WGe2 [I4/mmm] | DFT-r2SCAN | formation energy 0.14 eV per atom
Sr$_3$Ni$_2$O$_6$ [R-3c] | DFT-HSE06 | calculated least direct gap 3.03 eV | density 5.68 g/cm³
Cs$_2$TlWBr$_6$ [Fm-3m] | r2SCAN+rVV10 | net magnetic moment 0.00 μB per atom
BiGaTeO$_6$ [P312] | DFT-HSE06 | calculated least direct gap 3.75 eV [experiment: band gap = 3.49 eV (298 K, UV-vis diffuse reflectance)]
ReCoP [Pnma] | r2SCAN+rVV10 | net magnetic moment 0.32 μB per atom
LuScCo$_6$B$_4$ [P6/mmm], spin polarisation off | DFT-r2SCAN | shear modulus 138 GPa | Young's modulus 346 GPa
Na2NiGaO4 [P-1] | r2SCAN+U | formation energy -1.74 eV per atom
BaCdOSe [P6$_3$mc] | DFT-HSE06 | calculated band gap 2.66 eV
FeTaO$_4$ [P2/c] | r2SCAN+rVV10 | formation energy -2.49 eV per atom
CuAlS$_2$ [Pmc2$_1$] | DFT-HSE06 | calculated least direct gap 2.93 eV [experiment: CuAlS2 (chalcopyrite, I-42d): band gap = 3.5 eV]
SrNiF6 [R-3m] | r2SCAN+rVV10 | shear modulus 34 GPa | Young's modulus 88 GPa
KLiHgS$_2$ [I-4m2] | DFT-HSE06 | volume 23.6 Å³ per atom
FeB$_4$ [Pnnm] | DFT-PBE | density 4.59 g/cm³ | energy above competing phases 8 meV/atom | cohesive energy 6.16 eV/atom | states at Fermi level 0.38 per eV per atom
Y$_2$O$_2$(CN$_2$) [P-3m1] | DFT-r2SCAN | formation energy -2.40 eV per atom
KBaFeH6 [F-43m] | DFT-r2SCAN | density 3.24 g/cm³ | energy above competing phases 23 meV/atom | cohesive energy 2.72 eV/atom | states at Fermi level 0.99 per eV per atom
K$_2$FeSiO$_4$ [I-4] | r2SCAN+rVV10 | formation energy -2.23 eV per atom
Na3BP2 [C2/c] | DFT-HSE06 | calculated band gap 2.15 eV
FrFeSn$_2$O$_6$ [Cm] | r2SCAN+U | volume 18.7 Å³ per atom
Mg$_3$NbB$_6$ [R3m] | DFT-r2SCAN | formation energy -0.35 eV per atom
Cs3HgMn2Cl9 [R-3m] | r2SCAN+U+rVV10 | volume 28.1 Å³ per atom
P$_4$S$_6$Br$_2$ [P1] | r2SCAN+rVV10 | formation energy -0.16 eV per atom
BaSrSi [Pnma], element: H | DFT-r2SCAN | mean binding energy of H in the voids 0.30 eV per atom | swelling on filling with H 2.5 % | H atoms taken up per formula unit 1 | energy above rivals once filled with H 128 meV per atom | size of the change of volume for each H atom added 2.7 Å³
NaMn$_4$O$_8$ [C2/m] | r2SCAN+U+rVV10 (remark: the magnetic order is undecided) | largest atomic moment 3.32 μB | magnetisation 0.36 T | lead of parallel spins over the best other order -7 meV per magnetic atom
YMnGa [P-62m] | r2SCAN, by a search for non-collinear orders | net moment with spins free to turn 0.00 μB per formula unit